1. C2N2O6S2 (C2/c), at 6 GPa: r²SCAN+D3(BJ) (remark: without LO-TO splitting) highest optical phonon frequency at Γ 1744 cm⁻¹
2. Ni4TiSi3 (Cmm2): DFT (PBEsol) theoretical density 6.552 g cm⁻³, mean nearest-neighbour distance 2.370 angstrom, lattice constant a 5.169 angstrom, unit-cell parameter b 7.268 angstrom, c-axis length 4.951 angstrom, avg. NN distance at the Ti site (10 neighbors) 2.554 angstrom
3. Al2Ga2S5Se (#5): DFT-LDA calculated direct band gap 1.168 eV
4. Ti3Sb (#63): WC mean density of states in a window of roughly ±0.2 eV centred on EF 1.156 states/eV per atom
5. Li3MgTl4 (#115): r2SCAN meta-GGA theoretical density 7.793 g cm⁻³, mean nearest-neighbour distance 3.020 angstrom, lattice constant a 5.509 angstrom, c-axis length 6.057 angstrom, avg. NN distance at the Tl site (10 neighbors) 3.120 angstrom
6. TaNb2WSe8 (P-6m2): rev-vdW-DF2 formation energy -0.76 eV/atom
7. Nb8Re (I4/mmm), at 8 GPa: r2SCAN meta-GGA ΔV/V0 -3.823 %
8. RbTaP2O8 (#12): DFT (PBEsol) V/N 16.0 A^3/atom
9. SrCoPdO6 (#149): HSE06 hybrid DFT largest local magnetic moment (spin contribution) 1.154 μB
10. BaCaNH (#186), +2.4% strain along the [0001] axis, no transverse cell relaxation: DFT-LDA calculated direct band gap 1.807 eV
11. Re3Co (#194): PBEsol+DMFT highest long-lived on-site d-electron moment in the paramagnetic (PM) phase 0.202 μB, largest instantaneous d-shell magnetic moment 1.462 μB, quasiparticle mass renormalisation 1.175
12. NiHf (#221), lattice parameters set to NiTi values: DFT-LDA B0 334 GPa
13. Se2Te (C2): TASK electron band mass 0.17 m0
14. Ti2Br5Cl (Amm2), on the lattice of Zr2Br5Cl: r²SCAN+D3(BJ) (remark: doubtful: two programs disagree under rVV10) net magnetic moment μ 0.25 Bohr magnetons per atom
15. Zr4GeCdC2 (#187): PET-MAD-S 1.6 (machine-learned potential) formation energy -0.81 eV/atom
16. RuO4 (#15), 2 GPa: HSE06+D3 calculated band gap Eg 3.70 eV
17. Ti4CuAl (P4/mmm), -0.75% biaxial strain in the (110) plane: LDA (VWN) calculated band gap Eg 0.00 eV
18. Pd3Nb2S8 (#164): HSE06+D3(BJ) calculated direct band gap 2.272 eV
19. Li2InScSSe3 (#1): PET-OMat-S (machine-learned potential) (remark: without LO-TO splitting) highest optical phonon frequency at Γ 330 cm⁻¹
20. CuZnScO3 (#156): optB88-vdW (remark: doubtful: the gap is so narrow that the bands may be inverted) directionally averaged hole effective mass (harmonic mean) 5.744 m0
21. Hf2Ge (#140), +0.8% isotropic strain within the (110) plane: r2SCAN meta-GGA (remark: doubtful) mean density of states in a window of roughly ±0.2 eV centred on EF 0.366 states/eV per atom
22. TiCu4Cd (#216), lattice parameters set to ZrCu4Cd values: DFT-LDA mean density of states in a window of roughly ±0.2 eV centred on EF 0.371 states/eV per atom
23. YTiF6 (#225), -0.5% isotropic strain within the (110) plane: r2SCAN meta-GGA net magnetic moment μ 0.12 Bohr magnetons per atom
24. TiIr4In3 (#139): LAK mean density of states in a window of roughly ±0.2 eV centred on EF 0.312 states/eV per atom
25. LiYBr4 (#10): HSE06+BSE lowest direct exciton binding energy 0.804 eV, n_BSE(589 nm) 2.024
26. WAu4 (#87): DFT (PBEsol) formation energy 0.37 eV/atom
27. TlI-type SnS, -2% isotropic strain within the (010) plane: LMBJ calculated direct band gap 1.295 eV [measured: unstrained SnS (orthorhombic, Pnma): smallest direct gap = 1.3 eV (approximate)]
28. NaMgSb (P4/nmm), +1% uniaxial strain along [110]: DFT (PBEsol) (remark: doubtful) static εr 17.6
29. CoCl2 (#164): HSE06 hybrid DFT largest local magnetic moment (spin contribution) 2.676 μB [measured: CoCl2 (R-3m): ordered moment = 3 μB (for Co, by neutron diffraction)]
30. NaLiCoS2 (#8): HSE06 hybrid DFT calculated band gap Eg 2.99 eV
31. K2S3 (#36), under uniaxial strain of +2.4% in the [100] direction: HSE06 hybrid DFT calculated band gap Eg 2.24 eV
32. Sr2ZrSnO6 (#14): r2SCAN meta-GGA formation energy -3.10 eV/atom